When PbZnTe2 [R-3m] (at 1.5 GPa) is calculated with PET-OMat-S (machine-learned potential), the average volume per atom is 28.4 Å³/atom. We ran r2SCAN meta-GGA on Cu<sub>4</sub>In<sub>2</sub>Sn [R-3m] and found that its average volume per atom is 17.5 Å³/atom. In the lab, Cs2CeCl6 (P-3m1) shows a volume of 32.48 Å³/atom (diffraction). When Cs2CeCl6 [P-3m1] is calculated with DFT (PBEsol), the average volume per atom is 31.8 Å³/atom. When C<sub>4</sub>H<sub>12</sub>Br<sub>4</sub>CuN<sub>2</sub> [C2/c] (at p = 3 GPa) is calculated with r2SCAN+D3(BJ), the average volume per atom is 10.5 Å³/atom. We ran PET-OMat-S (machine-learned potential) on NaMg<sub>3</sub>CdP<sub>3</sub> [Pmm2] and found that its average volume per atom is 23.0 Å³/atom. We ran DFT (PBEsol) on Mo3Si4C7 [R3m] (at 5 GPa) and found that its average volume per atom is 11.0 Å³/atom. When Ag<sub>2</sub>SnS<sub>2</sub>Te [Imm2] is calculated with HSE06 hybrid DFT, the average volume per atom is 27.6 Å³/atom. We ran rev-vdW-DF2 on SiBi<sub>4</sub>Te<sub>7</sub> [P-3m1] and found that its average volume per atom is 33.0 Å³/atom. When Ga<sub>13</sub>P<sub>2</sub> [R-3m] is calculated with DFT (PBEsol), the average volume per atom is 22.7 Å³/atom. When HfZrIr2Co2Cd2 [P-4m2] is calculated with MACE-MPA-0 (machine-learned potential), the average volume per atom is 16.4 Å³/atom. We ran BEEF-vdW on Pt<sub>5</sub>Zn<sub>3</sub> [Pbam] and found that its average volume per atom is 15.2 Å³/atom. We ran DFT (PBEsol) on Mg3HgSSe3 [Pm] and found that its average volume per atom is 25.9 Å³/atom. In experiments on Ca3VN3 (Cmcm), the volume is 16.04 Å³/atom (diffraction). When Ca<sub>3</sub>VN<sub>3</sub> [Cmcm] is calculated with r2SCAN meta-GGA, the average volume per atom is 15.9 Å³/atom. When CaPbSn<sub>2</sub>O<sub>6</sub> [Pmm2] is calculated with DFT (PBEsol), the average volume per atom is 13.5 Å³/atom. We ran DFT-LDA on ZrIn<sub>6</sub> [Fm-3m] and found that its average volume per atom is 23.8 Å³/atom. Measurements on Mo6Co7 (R-3m) at ambient pressure find a volume of 12.90 Å³/atom (diffraction). We ran EAM (force field) on μ-Mo<sub>6</sub>Co<sub>7</sub> (at p = 4.5 GPa) and found that its average volume per atom is 13.3 Å³/atom. We ran rSCAN on RbSc<sub>2</sub>TlSe<sub>4</sub> [P-6m2] and found that its average volume per atom is 26.8 Å³/atom. We ran DFT (PBEsol) on NaSrHfNbO6 [P42/mmc] and found that its average volume per atom is 13.0 Å³/atom. We ran DFT-LDA on MnCo<sub>2</sub>Ge [Fm-3m] and found that its average volume per atom is 10.9 Å³/atom. Experimentally, unstrained UCdO4 (Cmmm) has a volume of 14.09 Å³/atom (diffraction). We ran r2SCAN+SOC on UCdO<sub>4</sub> [R-3m] ((0001) biaxial strain, ε = +3%) and found that its average volume per atom is 12.8 Å³/atom. When Ge<sub>3</sub>SnSe<sub>2</sub>Te<sub>2</sub> [P4mm] (+0.8% uniaxial deformation along [110]) is calculated with r2SCAN meta-GGA, the average volume per atom is 26.7 Å³/atom. When Hf<sub>3</sub>Ta<sub>3</sub>Si<sub>4</sub> [Amm2] is calculated with MS1, the average volume per atom is 16.5 Å³/atom. We ran HSE06 hybrid DFT on CoPSe (cobalt phosphoselenide) [P2<sub>1</sub>/c] ((100) biaxial strain, ε = +2.4%) and found that its average volume per atom is 15.3 Å³/atom. We ran DFT (PBEsol) on Pb<sub>3</sub>CdS<sub>2</sub>Se<sub>2</sub> [R3m] ((11-20) biaxial strain, ε = -1.5%) and found that its average volume per atom is 25.1 Å³/atom.